r²SCAN run on Ba2NF in R-3m finished: calculated band gap = 1.20 eV
r²SCAN run on Rb2ThF6 in P-62m finished: calculated band gap = 7.13 eV
GW (G0W0 from r²SCAN) run on LaKS2 in R-3m finished: calculated band gap = 4.10 eV; vs expt.: LaKS2 (R-3m): band gap 3.82 eV (doped, band edge in photoluminescence excitation)
r²SCAN run on Os2SrSi2 in I4/mmm finished: calculated band gap = 0.00 eV
r²SCAN run on ordered Hf0.5Zr0.5Ni2Si2 in P4/mmm finished: calculated band gap = 0.00 eV
r²SCAN+U run on Cs6V2Cl7F5 in P4/mmm finished: calculated band gap = 1.32 eV
rev-vdW-DF2 run on LaTe2S in Cmcm finished: calculated band gap = 0.00 eV
r²SCAN+U run on CsNaMnF5 in Amm2 finished: calculated band gap = 2.33 eV
GW (G0W0 from r²SCAN) run on Na6O8S2 in R3m, start: r²SCAN finished: calculated band gap = 6.52 eV
HSE06 run on CrKSe2 in R3m finished: calculated band gap = 1.60 eV
r²SCAN+rVV10 run on NaCl-type LaSb finished: calculated band gap = 0.00 eV; vs expt.: band gap 0 eV (NaCl type, a metal, no gap)
HSE06 run on MnMgS2 in Pnnm finished: calculated band gap = 2.91 eV
r²SCAN+rVV10 run on Li2MgC2O6 in P-1 finished: calculated band gap = 5.76 eV
r²SCAN run on Ga3Pd2U in P6/mmm finished: calculated band gap = 0.00 eV
r²SCAN+U run on Co2Na5F12 in P-1 finished: calculated band gap = 1.20 eV
HSE06 run on Ni2RbS3 in R-3m finished: calculated band gap = 1.44 eV